1. triclinic SrCaPb4O10 (P1): MACE-MPA-0 (machine-learned potential) (remark: without LO-TO splitting) top optical phonon 571 cm⁻¹
2. trigonal SnC8Si3 (P3m1): PET-MAD-S 1.6 (machine-learned potential) (remark: without LO-TO splitting) top optical phonon 1171 cm⁻¹
3. orthorhombic MoIr (Pnma), -3% [001] uniaxial strain: DFT (r2SCAN) volume 14.6 Å³ per atom [expt.: unstrained MoIr (Pmma): volume 14.64 Å³/atom (diffraction)]
4. trigonal MoW3Se7Te (P3m1): r2SCAN+D3(BJ) calculated smallest direct gap 1.215 eV
5. TiPd3 (Pmmn), -1.5% biaxial strain in the (001) plane: DFT (r2SCAN) longest distance from Pd to its first shell of neighbours 2.848 Å, strain normal to the (001) plane 1.589 %
6. YbZnSbF (P4/nmm): DFT (PBEsol) energy of formation -1.90 eV per atom
7. Hf3AuN (Pm-3m): rev-vdW-DF2 density of states within about 0.2 eV of the Fermi level 0.531 states/eV per atom
8. cubic PuSb (Fm-3m), +2.25% (001) biaxial strain, out-of-plane dimension fixed: DFT (LDA) density of states within about 0.2 eV of the Fermi level 4.877 states/eV per atom, mean Fermi velocity 0.587 10⁵ m/s, spin polarisation near the Fermi level 97.45 %, largest spin moment on one atom 4.816 μB, energy relative to the unstrained cell 17.17 meV/atom, mean in-plane stress, positive in tension 3.888 GPa [expt.: unstrained PuSb (Fm-3m): ordered moment 0.75 μB (single crystal, for Pu, neutron diffraction)]